Simulation summary

C3 Ge2 Pb3 Sn2 (P3m1) by RPBE => density of states within about 0.2 eV of the Fermi energy 0.466 states/eV per atom
Ga1 N3 Sc1 Y1 (P3m1), with the lattice vectors of YScInN3 by DFT-PBEsol (remark: without LO-TO splitting) => highest optical phonon frequency at Γ 552 1/cm
As2 Cd1 Ge1 Rb1 (P-1), uniaxial [100] strain of -3.6% by DFT-PBE => V/N 29 Å3/atom [experimental value: unstrained As2 Cd1 Ge1 Rb1 (P-1): volume = 27.30 Å³/atom (173 K, diffraction)]
Br1 P1 Sc2 (P4/mmm), external pressure of 4 GPa by DFT-PBEsol (remark: without LO-TO splitting) => highest optical phonon frequency at Γ 237 1/cm
Ni1 Ru3 (P-6m2) by PET-OMat-S (machine-learned potential) (remark: without LO-TO splitting) => highest optical phonon frequency at Γ 272 1/cm
Ca1 O6 Sr1 Ti2 (P4/mmm) by rigid-ion Morse (force field) => V/N 12 Å3/atom
Ge2 Ti1 Zr1 (R-3m), uniaxial [0001] strain of +1.6% by rev-vdW-DF2 => density of states within about 0.2 eV of the Fermi energy 0.288 states/eV per atom, average Fermi velocity 3.818 10⁵ m/s, strain energy 0.743 meV per atom, uniaxial tensile stress (negative in compression) 0.678 GPa
NaOH (R3m), +2.25% shear strain between [0001] and [11-20] by DFT-PBEsol (remark: doubtful) => hole effective mass mh* harmonically averaged over directions 1.489 m0
Ge8 S1 Se5 Te2 (Pm) by PBE0@PBE => calculated energy band gap 1.3 eV
Au2 Cd1 Y1 (Fm-3m), with the lattice vectors of YAu2In by DFT-PBEsol => density of states within about 0.2 eV of the Fermi energy 0.520 states/eV per atom, average Fermi velocity 7.373 10⁵ m/s
L12 TiPt3 by DFT-PBE (remark: doubtful) => density of states within about 0.2 eV of the Fermi energy 0.388 states/eV per atom, average Fermi velocity 2.536 10⁵ m/s, orientation-averaged ρλ product 38.76 10⁻¹⁶ Ω m²
Ge1 P2 Si1 (P3m1) by rVV10 => hole effective mass mh* harmonically averaged over directions 0.446 m0
Mg1 O4 Sn3 (P4mm) by HSE06@PBE => calculated energy band gap 1.7 eV
Ba2 Mn2 O1 Sb2 (P63/mmc) by DFT-PBEsol (remark: not the ground state) => V/N 26 Å3/atom [experimental value: volume = 27.50 Å³/atom (diffraction)]
Al1 Ga1 N4 Sc2 (Imm2) by DFT-PBEsol => longest Sc–neighbour distance in the first coordination sphere 2.282 Å
Co3 Fe1 (Pmmm), uniaxial [010] strain of +2% by DFT-PBE => calculated energy band gap 0.0 eV